First-principles data

We ran DFT (LDA) on KTO (space group R-3) and found that its CBM effective mass is 3.02 m_0. When KTaO3 (Pm-3m) is measured, the electron mass is 0.5 m_e (density-of-states, degenerate n-type, Schottky barrier tunnelling). When Li4Cd2CS2 (space group P4/mmm) (at 1.5 GPa) is calculated with PBE+D3 (remark: doubtful), the density of states N(E) averaged over approximately E_F ± 0.2 eV is 0.217 states/eV per atom. When Sn2Hg4S5Te (space group P3m1) (at 0.5 GPa) is calculated with DFT (r2SCAN), the cell volume per atom is 23 A^3/atom. When rhombohedral BTO (+1.5% biaxial strain in the (0001) plane) is calculated with DFT (PBEsol) (remark: without LO-TO splitting), the highest-frequency Γ mode without LO–TO splitting is 512 1/cm. In the lab, unstrained BaTiO3 (R3m) shows a highest zone-centre phonon of 522 cm⁻¹ (single crystal, Raman scattering). We ran PET-OMat-S (machine-learned potential) on SbGaAlP3 (space group P3m1) and found that its cell volume per atom is 24 A^3/atom. We ran MACE-MPA-0 (machine-learned potential) on PbSn4S5 (space group I4/mmm) (+1% uniaxial strain along [001]) and found that its cell volume per atom is 26 A^3/atom. When CoFe3B4 (space group Pm) (-2.4% uniaxial strain along [010]) is calculated with DFT (PBEsol), the maximum first-shell B–neighbour separation r_max is 1.783 Å and the mean transverse strain ε_trans is 0.923 %. When α-magnesium dichloride (space group R-3m) is calculated with PBE+D3(BJ), the cell volume per atom is 22 A^3/atom. Experimentally, it has a volume of 21.88 Å³/atom (diffraction).